First-principles data

Experimentally, Sb2O3 (Pccn) has a formation enthalpy of -708.7 kJ/mol (298 K, assessed thermochemical value). Sb2O3 (space group Pccn) was studied in MACE-MPA-0 (machine-learned potential), where its heat of formation equals -1.50 eV per atom.
Within r²SCAN, a two-dimensional crystal of 2H-TaS₂ (1L nanosheet) (remark: doubtful: the average over energy may be far from the value at the Fermi level itself, and can even change the other way) is found to have a DOS within ~0.2 eV of EF of 0.759 states/eV per atom.
Within r²SCAN, cubic WMn₂Ga (space group Fm-3m) (remark: doubtful) is found to have a mean atomic volume of 14.2 A^3/atom.
Within r²SCAN, tetragonal Pb₃PdO₄ (space group I4/mmm) is found to have a DOS within ~0.4 eV of EF of 0.041 states/eV per atom.
Sc4PtNi2Au (space group R-3m) was studied in SevenNet-0 (machine-learned potential), where its bulk modulus equals 116 GPa.
Within HSE06, tetragonal Si₆Ge₅Sn (space group P-4m2) is found to have a calculated maximum gap around the Fermi energy of 0.656 eV and a calculated HOMO-LUMO gap of 0.656 eV.
Within PBEsol, the (010) surface of HfNiP (space group Pnma) (7.3 Å film) is found to have a DOS within ~0.2 eV of EF of 0.826 states/eV per atom.
tetragonal Mg₄CuO₅ (space group I4/m) was studied in r²SCAN, where its mean atomic volume equals 9.3 A^3/atom.
Within rMGGAC, Ca4LaB3O10 (space group Cm) is found to have a calculated maximum gap around the Fermi energy of 5.201 eV and a calculated HOMO-LUMO gap of 5.201 eV.
Within MS-B86bl, monoclinic Sc₄GeCBi (space group P2₁/m) is found to have a DOS within ~0.4 eV of EF of 0.600 states/eV per atom.
Within PBEsol, orthorhombic ordered Na₀.₂₅Li₀.₇₅S (space group C222) is found to have a CBM effective mass of 0.70 m0.
MoFe4 (space group I4/mmm) was studied in r²SCAN (remark: doubtful), where its calculated electronic band gap equals 0.00 eV.